Simulation summary

formula & space group & system & theory & remark & result & lab value \\
\hline
tetragonal GaBP$_{2}$ & P$\bar{4}$m2 & - & MACE-MPA-0 (machine-learned potential) & - & lowest optical phonon at the zone centre (negative if imaginary) 149.7 cm⁻¹ & - \\
cubic silver tetracyanoborate & P$\bar{4}$3m & - & DFT (LDA) & - & computed band gap 4.31 eV & - \\
MgZnO2 & I-42d & -0.75% biaxial strain in the (001) plane & MACE-MPA-0 (machine-learned potential) & - & energy relative to the unstrained cell 0.483 meV/atom; mean in-plane stress, positive in tension -0.842 GPa & - \\
monoclinic Ti$_{2}$Al$_{2}$O$_{7}$ & C2/c & uniaxially strained by +2.25% along [001] & DFT-r2SCAN & doubtful & electron effective mass 4.76 electron masses & - \\
D022 TaPd3 & I4/mmm & +1% biaxial strain in the (110) plane & DFT-r2SCAN & - & density of states within about 0.2 eV of the Fermi level 0.343 states/eV per atom; mean Fermi velocity 5.527 10⁵ m/s; energy relative to the unstrained cell 3.952 meV/atom; mean in-plane stress, positive in tension 4.034 GPa & - \\
tetragonal Mn$_{5}$Hf$_{4}$Y & P4/mmm & - & DFT-PBEsol & - & formation energy -0.02 eV per atom & - \\
MgBrI & P63mc & at 4 GPa & HSE06+BSE & - & refractive index at 589 nm with excitons 2.241 & - \\
tetragonal Ga$_{2}$Pb & I4/mmm & - & PET-OMat-S (machine-learned potential) & - & shear modulus (Hill average) 9.75 GPa; Young's modulus (Hill average) 26.78 GPa; elastic constant C11 48.18 GPa; elastic constant C12 32.70 GPa; elastic constant C13 27.85 GPa; elastic constant C33 43.59 GPa & - \\
SrZrF6 & Fm-3m & on the lattice of SrTiF6 & DFT-r2SCAN & doubtful & hole mass (harmonic mean over directions) 5.353 m_e & - \\
CaH2Se2 & P-3m1 & - & r2SCAN+rVV10 & - & formation energy -0.87 eV per atom & - \\
monoclinic AgCNS & - & -0.5% equibiaxial strain in (100) & DFT-r2SCAN & - & computed band gap 2.71 eV & AgCNS (C2/c): band gap 3.4 eV (powder, nanostructure, diffuse reflectance) \\
monoclinic Cu$_{2}$Cd$_{3}$Ca$_{2}$ & C2/m & +1.6% equibiaxial strain in (001) & DFT-r2SCAN & - & volume 22.1 Å³ per atom & - \\